Calculated properties

When carbon dioxide (space group P6$_2$22) (at 3 GPa) is calculated with DFT-LDA, the volume is 7.8 Å³/atom. In experiments on CO2 (Pa-3) at ambient pressure, the volume is 14.82 Å³/atom (150 K, diffraction).
We ran PBE+D3(BJ) on wurtzite zinc(II) sulfide and found that its shear modulus (Hill average) is 32.28 GPa, its Young's modulus (Hill average) is 84.84 GPa, its elastic constant C11 is 121.3 GPa, its elastic constant C12 is 58.67 GPa and its elastic constant C13 is 44.49 GPa. As measured, ZnS (P63mc) has a shear modulus of 33.3 GPa (single crystal), a Young's modulus of 87.3 GPa (single crystal), a C11 of 131.2 GPa, a C12 of 66.3 GPa and a C13 of 50.9 GPa.
We ran r2SCAN+rVV10 on ReCu$_2$Cl$_6$ (rhenium copper chloride) (space group R-3) (remark: not the ground state; doubtful) and found that its mean electron mass is 1.58 m_e.
When Zn$_4$SiGe$_3$N$_8$ (space group P1) (-2.4% uniaxial strain along [010]) is calculated with r2SCAN+D3(BJ), the volume is 11.4 Å³/atom.
We ran DFT (PBEsol) on CoNiSi$_4$ (cobalt nickel silicide) (space group P4/mmm) and found that its density of states within about 0.2 eV of the Fermi level is 0.185 states/eV per atom.
We ran r2SCAN meta-GGA on TiV$_2$NbO$_8$ (titanium vanadium niobium oxide) (space group Cmmm) (-1.2% biaxial strain in the (100) plane) and found that its longest distance from Ti to its first shell of neighbours is 1.957 Å and its strain normal to the (100) plane is 0.398 %.
When InGa$_3$N$_4$ (indium gallium nitride) (space group Amm2) (-1% biaxial strain in the (010) plane) is calculated with PET-OMat-S+D3(BJ) (machine-learned potential), the energy relative to the unstrained cell is 2.529 meV/atom and the mean in-plane stress, positive in tension is -3.306 GPa.
We ran DFT (PBEsol) on η2-AlCu (space group C2/m) (started as C2/m) and found that its energy of formation is -0.23 eV/atom. Measurements on it find a formation enthalpy of -39.9 kJ/mol (η2).
We ran PET-OMAD-S (machine-learned potential) on Li$_2$BiNbO$_6$ (lithium bismuth niobium oxide) (space group R3) (remark: without LO-TO splitting) and found that its top optical phonon is 751 cm-1.
We ran DFT (PBE) on Na4AgCl5 (space group Immm) (-0.5% uniaxial strain along [010]) and found that its mean electron mass is 0.45 m_e.
We ran DFT (PBEsol) on fluorite-type barium dibromide and found that its Poisson's ratio (Hill average) is 0.335, its longitudinal speed of sound in a polycrystal is 3.058 km/s, its transverse speed of sound in a polycrystal is 1.524 km/s and its elastic Debye temperature is 153.4 K.
When WMoSb$_2$ (tungsten molybdenum antimonide) (space group P-6m2) (+1.6% biaxial strain in the (10-10) plane, other dimensions held) is calculated with DFT (PBEsol), the density of states within about 0.2 eV of the Fermi level is 0.557 states/eV per atom and the mean Fermi velocity is 4.765 10⁵ m/s.
When PtTiSi (platinum titanium silicide) (space group F-43m) is calculated with r2SCAN meta-GGA, the volume is 16.3 Å³/atom.
When Pb3BrI5 (space group P3m1) is calculated with r2SCAN+rVV10, the mean electron mass is 0.48 m_e.
We ran rev-vdW-DF2 on hexagonal CrVAs2Cl2 (space group P-6m2) (remark: doubtful) and found that its net moment is 0.00 μB/atom.
When PtTe2 (space group P-3m1) is calculated with vdW-DF-cx, the density of states within about 0.2 eV of the Fermi level is 0.433 states/eV per atom and the mean Fermi velocity is 5.908 10⁵ m/s.
We ran r2SCAN meta-GGA on Sn$_3$S$_2$Se (space group C2/m) (C2/m order) (remark: doubtful: it includes the strain energy of another functional's geometry) and found that its energy of formation is -0.41 eV/atom.
We ran PET-OMat-S (machine-learned potential) on MnCoNi$_6$ intermetallic (space group P4/mmm) and found that its bulk modulus is 181 GPa.
We ran DFT (PBE) on RbCa$_4$AsO$_3$ (space group P-6m2) (-0.8% uniaxial strain along [0001]) and found that its energy relative to the unstrained cell is 0.292 meV/atom and its uniaxial stress, positive in tension is -0.358 GPa.
We ran DFT (PBE) on Cu$_2$In intermetallic (space group Amm2) and found that its energy of formation is 0.11 eV/atom. Experimentally, Cu2In (η, P63/mmc) has a formation enthalpy of -24 kJ/mol.
We ran r2SCAN meta-GGA on NbGa$_2$ intermetallic (space group P6/mmm) and found that its volume is 16.0 Å³/atom.
We ran PBE+U on Mg2Fe9ZnO16 (space group C222) and found that its calculated gap between filled and empty bands at the mesh's k-points, which can be wider than the band gap (0 if under 0.1 eV) is 1.79 eV.
When silicon dioxide (space group Cc) (-3.6% uniaxial strain along [010], other dimensions held) is calculated with r2SCAN meta-GGA, the mean distance to the nearest neighbour is 1.608 Å, the shortest distance from Si to its first shell of neighbours is 1.604 Å and the longest distance from Si to its first shell of neighbours is 1.618 Å.
We ran DFT (PBEsol) on orthorhombic InS (space group Pnnm) (-2.25% biaxial strain in the (001) plane, other dimensions held) and found that its energy relative to the unstrained cell is 8.480 meV/atom and its mean in-plane stress, positive in tension is -2.814 GPa.
We ran DFT (PBEsol) on HfZrTi2O8 (space group Cmm2) and found that its volume is 11.4 Å³/atom.
We ran r2SCAN meta-GGA on lanthanum yttriate (space group P3m1) (-2.4% biaxial strain in the (0001) plane) and found that its calculated band gap is 4.68 eV.
We ran SevenNet-l3i5 (machine-learned potential) on InAlS$_3$ (indium aluminum sulfide) (space group P6$_3$/mmc) and found that its volume is 21.2 Å³/atom.
We ran DFT (PBEsol) on In$_2$ScAlO$_6$ (indium scandium aluminum oxide) (space group P4/mmm) and found that its volume is 11.4 Å³/atom.
We ran PET-OMat-S+D3(BJ) (machine-learned potential) on Sc$_2$PCl$_2$Br (space group P2/m) and found that its lowest optical phonon at the zone centre (negative if imaginary) is -62.90 cm⁻¹.
We ran HSE06 hybrid DFT on SrCaTiSnO$_6$ (space group Pmm2) and found that its calculated smallest direct gap is 5.369 eV.
We ran DFT-LDA on indium(III) nitride (space group P-6m2) and found that its density of states within about 0.2 eV of the Fermi level is 0.210 states/eV per atom, its mean Fermi velocity is 4.038 10⁵ m/s and its energy relative to the wurtzite structure is 526.9 meV/atom.
When cristobalite-like boron orthophosphate (-0.5% uniaxial strain along [100]) is calculated with PBE+D3(BJ), the mean electron mass is 1.36 m_e.